DFT results

With DFT-LDA, we obtain for CsCl-type cobalt monosilicide (Pm-3m, no. 221) a magnetic moment of 0.13 μB/atom. With MS2, we obtain for TiSiCSn (P3m1) (remark: doubtful: it includes the strain energy of another functional's geometry) a formation energy from the elements of 0.61 eV per atom. Calculations on trigonal W4S7Se (P3m1, no. 156) (ε_[1-100] = +2.4%, uniaxial) with PBE+D3(BJ) yield a lattice parameter a of 3.221 Å, a lattice constant c of 24.33 Å, a crystallographic density Dx of 8.003 g/cc, an avg. NN distance rNN of 2.419 Å, a smallest first-neighbour distance of selenium of 2.521 Å and a longest Se–neighbour distance in the first coordination sphere of 2.539 Å. Calculations on NaKCl2 (R-3m) (on the lattice of NaAgCl2) with HSE06@PBE yield a calculated Eg of 6.89 eV. With DFT (PBE), we obtain for a two-dimensional (2D) nanosheet of Bi2SeTe2 an ionization potential (IP) of 5.46 eV. Calculations on rhombohedral Sn2ZnMgO6 (R3, no. 146) with vdW-DF-cx yield a CBM effective mass of 0.22 m₀. With DFT (PBE), we obtain for rhombohedral In3Sc4N7 (R-3m, no. 166) (R-3m ordering, 43% unlike pairs) a crystallographic density Dx of 6.062 g/cc, an avg. NN distance rNN of 2.282 Å, a lattice parameter a of 3.272 Å and a lattice constant c of 55.15 Å. Calculations on hexagonal PNbC2 (P63mc, no. 186) (at 1 gigapascals) with PBE+D3(BJ) yield a crystallographic density Dx of 5.386 g/cc, an avg. NN distance rNN of 1.864 Å and a mean bond length between the P site and its 3 nearest neighbours of 1.822 Å. With PET-OMAD-S (machine-learned potential), we obtain for trigonal PtSeTe (P3m1, no. 156) (P3m1 ordering, 100% unlike pairs) (remark: doubtful: it includes the strain energy of another functional's geometry) an E − E(P-3m1 order, 50% unlike pairs) of -5.927 meV per atom. Calculations on monoclinic InScY6N8 (C2/m, no. 12) with DFT (PBEsol) yield a harmonic mean of the directional hole effective masses of 0.513 m₀. With DFT (PBEsol), we obtain for L10 CoPt (P4/mmm) (spins ferromagnetic) a magnetic moment of 1.17 μB/atom. In experiments on CoPt (P4/mmm), the net moment is 1.2 μB/atom. With PET-MAD-S 1.6 (machine-learned potential), we obtain for trigonal AgNaCl2 (P3m1, no. 156) a formation energy from the elements of -1.37 eV per atom. Calculations on orthorhombic Ga2Pd3Ti3B (Amm2, no. 38) with PET-OMat-S (machine-learned potential) yield a bulk modulus of 133 GPa. Calculations on a sheet of PtSSe with HSE03 yield a calculated direct band gap of 2.250 eV. With PBE+D4, we obtain for rock salt lanthanum arsenide (Fm-3m, no. 225) (remark: doubtful) an average DOS within approximately ±0.2 eV of the Fermi level of 0.115 states/eV per atom. Calculations on monoclinic Ta2LuLaO8 (C2, no. 5) with DFT (PBE) yield a formation energy from the elements of -3.26 eV per atom. With DFT (PBE), we obtain for hcp calcium (initially HCP) a V/N of 41.0 Å^3/atom. Measurements on Ca (Fm-3m) find a volume of 43.34 Å³/atom (diffraction). With PET-OMat-S (machine-learned potential), we obtain for orthorhombic CrW2O9 (Cmmm, no. 65) a polycrystalline shear modulus in the Voigt-Reuss-Hill approximation of 86.17 GPa, an isotropic Young's modulus in the Voigt–Reuss–Hill (VRH) scheme of 209.2 GPa, a Poisson's ratio (Voigt–Reuss–Hill average) of 0.214, a speed of sound (longitudinal, polycrystalline) of 6.771 km s⁻¹, a transverse sound velocity vt of the polycrystalline aggregate of 4.083 km s⁻¹ and a Debye temperature (elastic) of 543.9 K. Calculations on tetragonal SnZrBa2O6 (P4/mmm, no. 123) with AM05 yield a CBM effective mass of 0.31 m₀. Calculations on hexagonal molybdenum mononitride (P63/mmc, no. 194) (+1.6% uniaxial deformation along [0001], cell otherwise fixed) with MACE-MPA-0 (machine-learned potential) yield a strain-induced change in total energy of 6.638 meV per atom and a uniaxial stress (tension positive) of 13.11 GPa. With PW91, we obtain for AuCuSnBi (P3m1) (+2% biaxial strain in the (11-20) plane) a V/N of 23.3 Å^3/atom. Calculations on Eu3VB7 (Cmcm) with PBE+U yield a magnetic moment of 1.90 μB/atom. Calculations on HfZrTi2O8 (C2/m) (-2.25% uniaxial strain along [001]) with CHGNet 0.3.0 (machine-learned potential) yield a strain-induced change in total energy of 2.399 meV per atom and a uniaxial stress (tension positive) of -2.737 GPa. Calculations on orthorhombic Ge2SSe (Pmn21, no. 31) (biaxially strained by +2.4% in the (010) plane, cell otherwise fixed) with GW (G0W0@PBE) yield a calculated direct band gap of 1.565 eV. Measurements on unstrained Ge2SSe (alloy, Pnma) find a smallest direct gap of 1.38 eV (polarised absorption and photoreflectance).